1. 2H-CuGaO<sub>2</sub> (P6<sub>3</sub>/mmc): DFT-PBEsol atomic volume 10.9 Å^3/atom [measured: CuGaO2 (R-3m): volume = 11.32 Å³/atom (diffraction)]
2. GaB3N2P2 (Pmm2): DFT (LDA) hole eff. mass (directional harmonic avg.) 0.342 m0
3. VMoO5 (P4/n): rev-vdW-DF2 lattice parameter a 6.595 Å, cell length c 4.307 Å, D<sub>calc</sub> 4.023 g/cm³, mean NN distance 1.735 Å, shortest center-to-vertex distance in the V coordination polyhedron 1.618 Å, d<sub>max</sub> from V to its first coordination shell 1.618 Å [measured: a = 6.608, c = 4.265 Å]
4. TiAl (Pnma): DFT-PBE E<sub>f</sub> -0.40 eV per atom [measured: TiAl (P4/mmm): formation enthalpy = -73 kJ/mol (from fcc Al and alpha-Ti)]
5. In3AlAs3Bi (Amm2): PW91 atomic volume 30.7 Å^3/atom
6. spinel ZnIn<sub>2</sub>O<sub>4</sub> (Fd-3m): DFT-PBE lattice parameter a 9.054 Å, D<sub>calc</sub> 6.426 g/cm³, mean NN distance 2.100 Å, shortest center-to-vertex distance in the Zn coordination polyhedron 2.057 Å, d<sub>max</sub> from Zn to its first coordination shell 2.057 Å
7. HfPbO<sub>4</sub> (Cmmm): GW (G0W0 from PBE) calculated direct band gap 1.730 eV
8. D023 HfAl<sub>3</sub>: DFT-r2SCAN lattice parameter a 3.973 Å, cell length c 17.05 Å, D<sub>calc</sub> 6.401 g/cm³, mean NN distance 2.810 Å [measured: a = 3.99, c = 17.15 Å (X-ray diffraction), density = 6.31 g/cm³ (X-ray)]